At the AM05 level, Al_{B} in Ca₃BPO₃ in P6₃/mmc (1 out of 6) (remark: doubtful: it includes the strain energy of another functional's geometry) shows a ΔE_sub of 1.95 eV.

According to EV93, an intermetallic Nb₅Sn(100) slab in Cmmm (4.6 Å thin film) has an electronic DOS in a window of about ±0.2 eV centered on the Fermi energy of 0.869 states/eV per atom.

At the DFT (LDA) level, Ti_{Sn} in hafnium tin sulfide (HfSnS₄) in C2/m (1 out of 6) shows a theoretical energy of the lowest unoccupied state relative to the highest occupied state of 0.142 eV.

According to sX-LDA, a 2D form of ordered WSe₁.₅Te₀.₅ in P2/m (thickness 1 layer) (remark: doubtful) has an E_vac − E_CBM of 4.09 eV.

At the HISS level, the (100) surface of AgZn2AlSe4 in I-42m (11.5 Å film) shows a theoretical bandgap energy of 2.33 eV.

According to MACE-MPA-0 (machine-learned potential), Nb3WPt2Al6 in R3m has a bulk modulus B of 174 GPa.

At the rVV10 level, a 2D form of ordered SnS₀.₂₅Se₁.₇₅ in Cm (2 ML) shows a cleavage energy Ecl of 0.40 J/m^2.

According to r²SCAN+rVV10, the (100) surface of Ni7Ge2Si in I4/mmm (3.6 Å film) has a workfunction of 4.78 eV.

According to EAM (force field), an intermetallic MgAu₈Al₂(001) slab in C2/m (12.4 Å thin film) has a surface energy per unit area of 1.24 J/m^2.

According to optB86b-vdW, calcium cadmium iodide (Ca₂CdI₆) in P3̄1m has a harmonic mean of the directional hole effective masses of 0.832 m_e.

According to DFT-PBEsol, neutral Hᵢ in yttrium palladium germanide (Y₄Pd₃Ge) in Pmm2 (cell size N_atoms = 32) has an electronic DOS in a window of about ±0.4 eV centered on the Fermi energy of 0.664 states/eV per atom.

According to DFT (r2SCAN), intermetallic ScAg₅ in F4̄3m has a ρ_calc of 8.658 g/cc, an average nearest-neighbour interatomic distance of 2.859 Å, a lattice parameter a of 7.653 Å and an average distance from Ag to its 6 nearest neighbors of 2.799 Å.

According to DFT (r2SCAN), a (101) film of Sc5Cu4Al (about 13 Å thick ({510} on the underlying cubic axes)) has a workfunction of 3.58 eV.

According to N12-SX, the (112̄0) face of radium cadmium phosphide (RaCd₂P₂) in P3̄m1 (8.8 Å thin film) has a theoretical lowest direct bandgap of 1.314 eV.

At the DFT-PBEsol level, the (010) face of tungsten molybdenum vanadium oxide (W₂MoVO₈) in Cmm2 (10.2 Å thin film) (remark: doubtful) shows a surface energy per unit area of 1.49 J/m^2.

At the TM level, Ag_{Cu} (site 1 of 2) in francium rubidium copper telluride (FrRbCu₂Te₂) in Cm (1 out of 12) shows a theoretical max. energy gap near EF of 0.422 eV and a theoretical energy of the lowest unoccupied state relative to the highest occupied state of 0.422 eV.

At the MACE-MPA-0 (machine-learned potential) level, manganese vanadium platinum carbide (MnV₄PtC₂) in Immm shows a heat of formation of -0.41 eV per atom.

At the DFT-PBEsol level, a B2 PtAl(110) slab in Pm3̄m (10.8 Å thin film) shows a workfunction of 4.85 eV.

According to DFT (r2SCAN), Re_{W} in lutetium tungsten oxide (LuWO₄) in P2/c (1 out of 4) has a total spin magnetic moment of the cell of 1 Bohr magnetons.

According to DFT (r2SCAN), Pb_{As} (site 2 of 3) in strontium platinum copper arsenide (Sr₂PtCu₃As₄) in P4̄m2 (12.5% Pb doping) has a lattice parameter a of 4.414 Å, a c of 10.05 Å, a mean distance between the dopant and its 4 nearest neighbours of 2.693 Å and a relative change in volume per atom of 3.381 %.

According to OFR2, Ge_{Al} (site 2 of 2) in In₄Al₂NP₅ in Pm (1 out of 4) (remark: doubtful: it includes the strain energy of another functional's geometry) has a ΔE_sub of 1.62 eV.

At the hybrid DFT (HSE06) level, niobium selenide (Nb₃Se₅) in P1 shows a theoretical energy of the lowest unoccupied state relative to the highest occupied state of 0.000 eV.

At the PET-OMat-S (machine-learned potential) level, a sheet of Nb4GeSe8 in C2/m (1 layer) (remark: doubtful: it includes the strain energy of another functional's geometry) shows a heat of formation of -0.76 eV per atom.

At the HSE12 level, the (0001) face of sodium scandium bromide (Na₃ScBr₆) in P3̄1c (12.9 Å thin film) shows an E_vac − E_CBM of 3.25 eV.

At the r²SCAN+SOC level, the (110) face of cadmium tin selenide (CdSn₃Se₄) in P4/mmm (14.7 Å thin film) (remark: doubtful: it includes the strain energy of another functional's geometry) shows a surface energy per unit area of 0.20 J/m^2.

According to MACE-MPA-0 (machine-learned potential), intermetallic BaLaAu₄ in P6/mmm has a heat of formation of -0.79 eV per atom.

According to DFT-PBEsol, neutral Siᵢ in calcium lanthanum silver silicide (CaLaAgSi₃) in Fmmm (cell size N_atoms = 24) has an electronic DOS in a window of about ±0.4 eV centered on the Fermi energy of 0.388 states/eV per atom.

At the DFT-PBEsol level, a Ti₃B₃N(001) slab in Cmcm (4.5 Å thin film) shows a surface energy per unit area of 3.56 J/m^2.

At the DFT-PBEsol level, Si_{Ge} in hafnium germanide (HfGe) in Fm3̄m (1 out of 16) shows a ΔE_sub of 0.09 eV.

Experimentally, MnCo2Al (Fm-3m) has a = 5.756 Å (L2_1). According to DFT-PBEsol, MnCo2Al in Fm-3m has a lattice parameter a of 5.625 Å.

At the hybrid DFT (HSE06) level, the (101̄1) face of strontium telluride (Sr₄Te₃) in R3̄m (11.9 Å thin film) shows a theoretical bandgap energy of 0.00 eV.

Measurements on undoped AgCuS (room-temperature orthorhombic (beta), Cmc21) find a band gap of 0.9 eV (optical diffuse reflectance). At the r²SCAN+rVV10 level, neutral Cu_{Ag} in silver copper sulfide (AgCuS) in Cmcm (cell size N_atoms = 24) shows a theoretical max. energy gap near EF of 0.464 eV and a theoretical energy of the lowest unoccupied state relative to the highest occupied state of 0.464 eV.